{"formula": "VFe3Se4", "sg": "P-43m", "xc": "vdW-DF-cx", "average DOS within approximately ±0.2 eV of the Fermi level [states/eV per atom]": 1.034, "spin polarization near EF [%]": -65.52, "maximum local spin moment [Bohr magnetons]": 2.849}
{"formula": "SbNSe", "sg": "P21/c, #14", "xc": "sX-LDA", "remark": "doubtful: the cell isn't fully relaxed", "atomic volume [A^3/atom]": 30}
{"formula": "anti-NiAs-type niobium(III) nitride", "xc": "MN15-L", "average DOS within approximately ±0.2 eV of the Fermi level [states/eV per atom]": 0.186, "average electron speed at the Fermi level [10⁵ m/s]": 4.697}
{"formula": "Mn3Pb", "sg": "Pm-3m, #221", "xc": "DFT (PBEsol)", "remark": "not the ground state", "elastic stiffness coefficient c12 [GPa]": 104.9, "elastic stiffness coefficient c44 [GPa]": 97.15, "maximum local spin moment [Bohr magnetons]": 2.429, "VRH Poisson's ratio": 0.325}
{"formula": "Ba3SrTa2O9", "sg": "P-3m1, #164", "xc": "HSE06+BSE", "lowest direct exciton binding energy [eV]": 0.726, "energy of the lowest optically active exciton [eV]": 4.526, "index of refraction at 589 nm (excitons included)": 2.156}
{"formula": "Zr3Ti3MgSe2", "sg": "P-62m, #189", "xc": "DFT (PBEsol)", "atomic volume [A^3/atom]": 18}
{"formula": "tetragonal SiS2", "sg": "I-42d", "case": "+2.25% uniaxial strain along [110]", "xc": "PBEsol on HSE06 bands with spin–orbit coupling", "direction-averaged μe at 300 K [cm2/V·s]": 120.4, "μe along the stress axis at 300 K [cm2/V·s]": 106.6, "mean transverse electron mobility (⊥ to the loading axis, 300 K) [cm2/V·s]": 127.3, "directionally averaged hole mobility at 300 K [cm2/V·s]": 22.32, "hole mobility along the stress direction at 300 K [cm2/V·s]": 21.66, "μp (⊥ stress, avg., 300 K) [cm2/V·s]": 22.65}
{"formula": "HfFeIrGa", "sg": "F-43m", "xc": "DFT (r2SCAN)", "lowest ω_opt(Γ) (< 0 if imaginary) [cm⁻¹]": 181.2}
{"formula": "La2PtTe", "sg": "R-3m", "xc": "r2SCAN+rVV10", "formation energy from the elements [eV atom⁻¹]": -1.5}
{"formula": "W2RuCu", "sg": "Cmmm, #65", "xc": "PET-OMAD-S (machine-learned potential)", "remark": "without LO-TO splitting", "maximum zone-center phonon frequency (no LO-TO splitting) [cm⁻¹]": 232}
{"formula": "fluorite-type SrCl2", "sg": "Fm-3m", "xc": "PET-OMAD-S+D3(BJ) (machine-learned potential)", "atomic volume [A^3/atom]": 26, "lab value": "volume 28.23 Å³/atom (diffraction)"}
{"formula": "Ga2Al2N3P", "sg": "P3m1, #156", "xc": "LAK", "average DOS within approximately ±0.2 eV of the Fermi level [states/eV per atom]": 0.027}